Calculated properties

Calculations on rhombohedral copper scandium oxide with GGA-PBEsol yield a volume per atom of 12.6 Å³/atom. Measurements on it find a volume of 12.75 Å³/atom (diffraction).
With GGA-PBEsol, we obtain for LiSb₃O₄Br₂ (space group Amm2) ((100) biaxial strain, ε = +1%) a volume per atom of 17.5 Å³/atom.
Calculations on Sr₃SnSe (space group Pm-3m) with r²SCAN yield a volume per atom of 39.0 Å³/atom.
Calculations on WMo₂ (space group P-1) (at 15 GPa) with optPBE-vdW yield a volume per atom of 15.3 Å³/atom.
With r²SCAN, we obtain for CeNiAlSn₃ (space group Cmcm) a volume per atom of 21.8 Å³/atom.
With HSE, we obtain for HCdOF (space group Pmn21) a volume per atom of 11.7 Å³/atom.
With GGA-PBEsol, we obtain for IrCu₃ (space group C2/m) a volume per atom of 12.2 Å³/atom.
Calculations on RbKNaSb (space group P63mc) with GGA-PBEsol yield a volume per atom of 38.4 Å³/atom.
Calculations on Sr₄Ir₄Ga₂SiGe (space group I4mm) (+1.2% uniaxial strain parallel to [100]) with GGA-PBEsol yield a volume per atom of 22.7 Å³/atom.
Calculations on Si2CGe (space group Cm) (+0.75% biaxial strain in the (001) plane) with PET-OMat-S (machine-learned potential) yield a volume per atom of 15.5 Å³/atom.
With SevenNet-l3i5 (machine-learned potential), we obtain for CrFeH (space group Pmma) a volume per atom of 8.0 Å³/atom.
Calculations on RuNi4Al5 (space group P4/mmm) (-0.75% uniaxial strain along [001]) with GGA-PBEsol yield a volume per atom of 12.0 Å³/atom.